formula & symmetry & case & functional & remark & result & measured \\
\hline
monoclinic AlAuS2 & P2/c & +0.75% uniaxial strain along [001] & DFT-PBEsol & without LO-TO splitting & highest-frequency Γ mode without LO–TO splitting 440 cm-1 & - \\
triclinic Hf2Se2TaTe6Zr & P1 & - & LAK & - & density of electronic states g(E) within roughly 0.4 eV on either side of the Fermi level 0.367 states/eV per atom & - \\
tetragonal GeSSeSr & P4/mmm & - & MS0 & - & hole eff. mass (directional harmonic avg.) 0.124 m_e & - \\
Cs2Rb2AuI2Cl & P2/m & - & AM05 & doubtful: it includes the strain energy of another functional's geometry & enthalpy of formation -1.29 eV atom⁻¹ & - \\
Hf2CrN & Immm & - & PET-OMat-S (machine-learned potential) & - & volume 15.3 Å³/atom & - \\
rhombohedral LaNaSeTe & R-3m & - & DFT-r2SCAN & without LO-TO splitting & highest-frequency Γ mode without LO–TO splitting 185 cm-1 & - \\
ZnCu7 & Fm-3m & - & HSE03+SOC & - & computed band gap Eg 0.00 eV & - \\
monoclinic Cu3O2Tl & P2 & - & PET-MAD-S 1.6 (machine-learned potential) & - & volume 16.0 Å³/atom & - \\
orthorhombic InN3ScY & Imm2 & - & DFT (LDA) & - & computed lowest direct bandgap 1.464 eV & - \\
AlB2-type B2Zr & - & - & SevenNet-l3i5 (machine-learned potential) & - & softest optical mode frequency at q = 0 (negative if unstable) 349.0 cm-1 & - \\
tetragonal Ga2Te5 & I4/m & - & MS2 & - & computed band gap Eg 1.19 eV & Ga2Te5 (I4/m): smallest direct gap 1.36 eV (film, optical absorption corrected for scattering) \\
rhombohedral AlAs3Ga4N2 & R3m & +1% biaxial strain in the (0001) plane & DFT-PBEsol & - & density of electronic states g(E) within roughly 0.2 eV on either side of the Fermi level 0.114 states/eV per atom; elastic strain energy 1.864 meV per atom; half-trace of the in-plane stress tensor (compression negative) 1.640 GPa & - \\
orthorhombic Ca3F2Sn & Cmcm & - & DFT-PBEsol & - & computed lowest direct bandgap 1.012 eV & - \\
rhombohedral FLaSe & R-3m & on the lattice of LaSF & DFT-PBEsol & without LO-TO splitting & highest-frequency Γ mode without LO–TO splitting 371 cm-1 & - \\
monoclinic LiSe8 & C2/m & - & DFT (LDA) & - & volume 23.4 Å³/atom & - \\
tetragonal AlCu2W & P4/mmm & - & DFT-PBEsol & - & enthalpy of formation 0.05 eV atom⁻¹ & - \\
OsPdP & F-43m & on the lattice of OsPdAs & r2SCAN+SOC & - & density of electronic states g(E) within roughly 0.2 eV on either side of the Fermi level 0.468 states/eV per atom; Fermi velocity averaged over the Fermi surface 6.365 10⁵ m/s & - \\
HfZrSnTe6 & P3m1 & - & r2SCAN+rVV10 & - & density of electronic states g(E) within roughly 0.2 eV on either side of the Fermi level 0.213 states/eV per atom & - \\
rhombohedral Mg3MoO6 & R3 & - & DFT-r2SCAN & - & a-axis length 5.125 Å; unit-cell edge length c 13.80 Å; crystallographic density Dx 4.203 g/cm³; average nearest-neighbor distance 1.950 Å & - \\
tetragonal LaN2Rh2Sr & P-4m2 & - & DFT-r2SCAN & - & enthalpy of formation -0.85 eV atom⁻¹ & - \\
hexagonal C8Lu & P6/mmm & - & r2SCAN+rVV10 & - & enthalpy of formation -0.01 eV atom⁻¹ & - \\
rhombohedral Cd4SSe2Te & R3m & - & PET-MAD-S 1.6 (machine-learned potential) & - & G_VRH 28.35 GPa; Young's modulus (Voigt–Reuss–Hill average) 73.98 GPa; C11 97.32 GPa; C12 44.10 GPa; C13 45.92 GPa; C33 101.6 GPa & - \\
monoclinic PtS6SnTa & Cm & - & DFT-HSE06 & - & density of electronic states g(E) within roughly 0.2 eV on either side of the Fermi level 0.304 states/eV per atom & - \\
MoSi2-type PdTi2 & - & -1.5% uniaxial strain along [100] & MS1 & - & density of electronic states g(E) within roughly 0.2 eV on either side of the Fermi level 0.600 states/eV per atom; Fermi velocity averaged over the Fermi surface 4.410 10⁵ m/s; elastic strain energy 1.625 meV per atom; σ (uniaxial, tension positive) -2.325 GPa & - \\